At the N12 level, Ti₃SiC (space group Cmcm, #63) shows a density of states within about 0.4 eV of the Fermi level of 0.637 states/eV per atom.

According to HSE06, the (100) facet of Ca₄PbTe₅ (space group I4/mmm, #139) (6.7 Å thick film) has an ionization energy of 4.35 eV.

At the r²SCAN level, the (100) surface of YPd2Ge2 (space group I4/mmm) (4.2 Å film) (remark: doubtful) shows a density of states within about 0.2 eV of the Fermi level of 0.609 states/eV per atom.

According to GAM, tin-site vanadium in 1T-tin diselenide (space group P-3m1, #164) (doped with 25% vanadium) (remark: doubtful: the moment doesn't fit the electron count, so bands are partly filled on this k-mesh) has a net spin moment of the cell of 1.377 μB and a largest spin moment on one atom of 1.764 μB.

At the PBEsol level, IrCo₄Pt (space group P-3m1, #164) shows a net magnetic moment of 1.19 μB/atom.

According to r²SCAN, Sn substituting for Ge in HfGe2SiO8 (space group C2/m) (1 in 4) has a calculated widest gap near the Fermi level of 3.081 eV and a calculated gap between filled and empty levels of 3.081 eV.

According to r2SCAN+SOC, tin-site cadmium in Ag₆SnSb (space group P4/mmm, #123) (1 of 4 replaced) (remark: doubtful) has a substitution energy of -0.21 eV.

At the PBE0-1/3 level, a neutral Zn-on-S antisite (site 1 of 3) in Zn2SSe (space group Pmm2) (24-atom cell) (remark: doubtful) shows a net spin moment of the cell of 0.250 μB and a largest spin moment on one atom of 0.035 μB.

At the BEEF-vdW level, a (10-10) slab of Mg₂Eu (about 11 Å thick, with calcium in place of the outermost europium) shows a density of states within about 0.2 eV of the Fermi level of 0.952 states/eV per atom, a spin polarisation near the Fermi level of 11.80 % and a largest spin moment on one atom of 6.678 μB.

According to PBEsol, boron-site phosphorus (3-fold site) in UNiB₄ (space group I4/mmm, #139) (1 of 32 replaced) has a substitution energy of 0.47 eV.

According to PBEsol, NbAu (space group P4/mmm, #123) has a formation energy of -0.16 eV/atom.

According to HSE06, the (100) facet of Cs₂NiCl₅ (space group I4mm, #107) (10.8 Å thick film) has an electron affinity of 5.65 eV.

According to r²SCAN, RbMgIrCl₆ (space group P312, #149) has a formation energy of -1.55 eV/atom.

At the HSE06+D3(BJ) level, ScBi3Sb2Te9 (space group P3m1) shows a calculated widest gap near the Fermi level of 0.708 eV and a calculated gap between filled and empty levels of 0.708 eV.

At the HSE06 level, the (110) surface of ScNi2Al (space group Fm-3m) (6.3 Å film) shows a calculated band gap of 0.00 eV.

According to rVV10, a 2D form of Cu₂CrSe₄ (space group I-42m, #121) (3 ML) has a cleavage energy of 0.47 J/m2.

According to HISS, the (100) facet of BaYNO (space group Pca2₁, #29) (10.7 Å thick film) has an ionization energy of 3.34 eV.

At the PBEsol level, Sn₈Si₇C (space group Cm, #8) shows a lattice constant a of 7.192 Å, a lattice constant b of 4.152 Å and a lattice constant c of 27.47 Å.

According to PBEsol+DMFT, a neutral oxygen-site vacancy in Mn₂ZnO₆ (space group P-31m, #162) (27-atom supercell) has a largest lasting moment of a d shell in the paramagnet of 2.750 μB and a largest instantaneous moment of a d shell of 3.013 μB.

According to PBEsol, MgZr₂Au₃ (space group P4/mmm, #123) has a formation energy of -0.57 eV/atom.

According to HSE06, iron-site ruthenium in FeAl₂ (space group P4/mmm, #123) (1 of 8 replaced) has a density of states within about 0.4 eV of the Fermi level of 0.284 states/eV per atom, a spin polarisation near the Fermi level of -7.07 %, a net spin moment of the cell of 14.28 μB and a largest spin moment on one atom of 2.538 μB.

According to r²SCAN, indium-site gallium (site 2 of 4) in In₄N₃P (space group P3m1, #156) (1 of 16 replaced) has a density of states within about 0.4 eV of the Fermi level of 0.076 states/eV per atom.

According to r²SCAN, the (100) facet of MnFe₃ (space group I4/mmm, #139) (5.1 Å thick film) has a net magnetic moment of 3.02 μB/atom.

According to PBEsol, UIrSi₃ (space group I4mm, #107) has a net magnetic moment of 0.44 μB/atom. As measured, UIrSi3 (I4mm) has a saturation moment per atom of 0.132 μB (single crystal, in a saturating field, along c, 2 K, magnetisation).